1. MoOS (space group F-43m), +1.8% shear strain between [001] and [110]: LDA largest local magnetic moment (spin contribution) 1.615 μB
2. Ni₃Nb₂O₈ (space group C2/c, #15): r²SCAN largest local magnetic moment (spin contribution) 1.670 μB
3. CrVO₄ (space group P4̄2₁m, #113), (100) in-plane biaxial strain of +1.2%: PBEsol+U largest local magnetic moment (spin contribution) 2.799 μB [measured: unstrained CrVO4 (Cmcm): ordered moment = 2.1 μB (powder, for Cr, 4.2 K, low-resolution neutron diffraction)]
4. Zn4RhFeO7 (space group P63/mmc): r²SCAN largest local magnetic moment (spin contribution) 4.100 μB
5. LaCrO₃ (space group Pnma, #62), AFM, alternating (110) planes: PBEsol+U largest local magnetic moment (spin contribution) 2.933 μB [measured: LaCrO3 (perovskite, Pnma): ordered moment = 2.8 μB (for Cr)]
6. ZnGeCrO4 (space group Pnma): r²SCAN largest local magnetic moment (spin contribution) 3.710 μB
7. NaMnF₃ (space group Pm3̄m, #221): r²SCAN (remark: not the ground state) largest local magnetic moment (spin contribution) 4.620 μB
8. MnCl₂ (space group C2/m, #12), +0.75% shear, axes [100] and [010]: LDA largest local magnetic moment (spin contribution) 4.305 μB